Simulation summary

W$_{3}$NbS$_{4}$Se$_{4}$ (space group Imm2) was studied in HSE06+D3(BJ), where its computed bandgap equals 0.00 eV.
VAuF$_{6}$ (space group R$\bar{3}$) was studied in r²SCAN, where its computed bandgap equals 0.71 eV.
Within PBE0@PBE, ordered Hf$_{0.25}$Zr$_{0.75}$S$_{2}$ (space group P$\bar{4}$m2) is found to have a computed bandgap of 2.58 eV.
C$_{18}$H$_{16}$Cl$_{2}$N$_{4}$Pd (space group P$\bar{1}$) (at p = 1.5 GPa) was studied in DD-r2SCANH, where its computed bandgap equals 5.42 eV.
Measurements on unstrained Ag2CO3 (monoclinic, P21/m) find a band gap of 2.5 eV. Within DD-r2SCANH, Ag2CO3 (space group P21/m) (+1.5% uniaxial strain along [100]) is found to have a computed bandgap of 2.55 eV.
Ga$_{4}$Cu$_{2}$VZr (space group P4mm) (uniaxial [100] strain of +3%, laterally clamped) was studied in HSE12s, where its computed bandgap equals 0.00 eV.
As measured, unstrained Sr2SnO4 (Cmce) has an optical gap of 4.6 eV (roughly, at an unstated temperature, by optical absorption). Within GGA-PBEsol, Ruddlesden-Popper Sr2SnO4 (space group I4/mmm) (-3% uniaxial strain along [110], other dimensions held) is found to have a computed bandgap of 3.15 eV.
Within r²SCAN, CdZn2BiSb (space group P-3m1) (-0.5% biaxial strain in the (0001) plane) is found to have a computed bandgap of 0.00 eV.
Within GGA-PBEsol, ordered SrYO$_{2}$I$_{0.5}$Br$_{0.5}$ (space group P4mm) is found to have a computed bandgap of 2.38 eV.
HfTaCSi (space group R3m) was studied in LDA, where its computed bandgap equals 0.00 eV.
Within HSE, NbTl$_{3}$O$_{4}$ (space group I$\bar{4}$2m) is found to have a computed bandgap of 2.45 eV.
Within DD-RSH-CAM, lutetium oxyfluoride (space group R$\bar{3}$m) is found to have a computed bandgap of 8.76 eV.
B$_{2}$Al$_{5}$P$_{7}$ (space group R3m) was studied in GGA-PBEsol, where its computed bandgap equals 0.90 eV.
Within GGA-PBEsol, ordered Ga$_{0.2}$Al$_{0.8}$Sb$_{0.4}$As$_{0.6}$ (space group I$\bar{4}$m2) is found to have a computed bandgap of 0.64 eV.
Within HSE, Sr3SnSe (space group Pm-3m) is found to have a computed bandgap of 0.34 eV.
Within PBEsol0, ScGeNO$_{2}$ (space group Imma) (keeping the ScTiNO$_{2}$ lattice) is found to have a computed bandgap of 2.67 eV.
Within N12, Ir$_{3}$FeHf$_{2}$ (space group Cmmm) (under uniaxial strain of +1.5% in the [001] direction) is found to have a computed bandgap of 0.00 eV.
Within r²SCAN, Ni$_{2}$Pd$_{2}$CoMn (space group P2/m) (uniaxial [010] strain of +1.5%, laterally clamped) is found to have a computed bandgap of 0.00 eV.
Ag$_{3}$Co$_{5}$ (space group Pmm2) was studied in revTPSS, where its computed bandgap equals 0.00 eV.
Within GGA-PBEsol, Pt$_{3}$Co$_{3}$FeMn (space group P4mm) is found to have a computed bandgap of 0.00 eV.
Hf$_{2}$C$_{3}$ (space group Cmcm) (keeping the Hf$_{2}$B$_{3}$ lattice) was studied in LDA, where its computed bandgap equals 0.00 eV.
Within N12-SX, ZnLa$_{3}$N (space group P4/mmm) is found to have a computed bandgap of 0.00 eV.
B2 AlIr (under uniaxial strain of +0.75% in the [001] direction) was studied in HSE, where its computed bandgap equals 0.00 eV.
Measurements on unstrained NbTe4 (P4/mcc) find a band gap of 0 eV (metallic, no gap). niobium tetratelluride (space group P4/mcc) (+1.5% isotropic strain within the (100) plane) was studied in HSE, where its computed bandgap equals 0.00 eV.
InGaB4As6 (space group Cm) was studied in PBE0, where its computed bandgap equals 1.60 eV.
Al$_{2}$In$_{4}$NAs$_{5}$ (space group P3m1) (at p = 4.5 GPa) was studied in GGA-PBEsol, where its computed bandgap equals 0.00 eV.
Within HSEsol, Zn$_{2}$Ag$_{2}$Ca$_{3}$P$_{4}$ (space group P$\bar{3}$m1) is found to have a computed bandgap of 0.00 eV.
Within HSE, Mn2Fe5Pd3 (space group P2/m) is found to have a computed bandgap of 0.00 eV.
AlFe$_{2}$RuC (space group P4/mmm) (parallel spins) was studied in GGA-PBEsol, where its computed bandgap equals 0.00 eV.
Within HSE, Cd$_{2}$PbSTe$_{2}$ (space group Imm2) is found to have a computed bandgap of 1.65 eV.
ZnRb$_{2}$S$_{2}$ (space group Ibam) was studied in r2SCAN0, where its computed bandgap equals 4.61 eV.
Within HSE, SnMg$_{2}$Se$_{4}$ (space group Fd$\bar{3}$m) (-0.8% isotropic strain within the (001) plane) is found to have a computed bandgap of 0.49 eV.